r2SCAN+rVV10 run on tetragonal Bi₂CaSrCs₂ (space group P4̄m2, No. 115) finished: E_form = -0.91 eV atom⁻¹
r2SCAN run on orthorhombic TaHf₂LuO₈ (space group Cmc2₁, No. 36) finished: average volume per atom = 11.5 A^3/atom
r2SCAN run on Ba2CuO2Cl2 (space group I4/mmm) finished: largest local moment = 0.50 Bohr magnetons, Js = 0.00 T
PBE run on cubic chromium(III) hydride (space group Pm3̄n, No. 223) finished: average volume per atom = 5.1 A^3/atom
PBE run on tetragonal CoTa₅Ge₂ (space group I4/mcm, No. 140) finished: net magnetic moment μ = 0.00 μB/atom
PBE run on orthorhombic NiNdO₃ finished: average volume per atom = 11.3 A^3/atom [measured: volume = 11.04 Å³/atom (diffraction)]
r2SCAN+U run on SrLa3Fe4O12 (space group Pm) finished: density = 6.36 g/cc, decomposition energy ΔEd (compound minus competing phases) = 11 meV/atom, DOS at the Fermi level = 0.12 per eV per atom
r2SCAN run on BaPdP (space group P63/mmc) finished: density = 6.23 g/cc, decomposition energy ΔEd (compound minus competing phases) = 33 meV/atom, E_coh = 4.25 eV atom⁻¹, DOS at the Fermi level = 0.50 per eV per atom
PBE run on tetragonal OsCaLi₂N₄ (space group I4̄2m, No. 121) finished: net magnetic moment μ = 0.00 μB/atom
derived from G0W0 with the Bethe-Salpeter equation (from r2SCAN) run on antifluorite Rb2Se (space group Fm-3m) finished: calculated absolute deviation of the optical gap from 3.1 eV = 0.03 eV
r2SCAN run on CaOsRh2B2 (space group Cmmm) finished: average volume per atom = 13.1 A^3/atom
r2SCAN+U run on yttrium iron garnet (Y₃Fe₅O₁₂) finished: shear modulus = 77 GPa, E = 199 GPa [measured: shear modulus = 78.33 GPa (garnet, cubic, 293 K, Hill average of single-crystal constants, ultrasonic pulse), Young's modulus = 200.5 GPa (polycrystal, 295 K)]